First-principles data

Calculations on O2Si (I41/amd) with B3LYP yield a calculated lowest direct bandgap of 8.861 eV. In experiments on O2Si (P42/mnm), the optical gap is 8.75 eV (single crystal, 290 K, optical absorption threshold).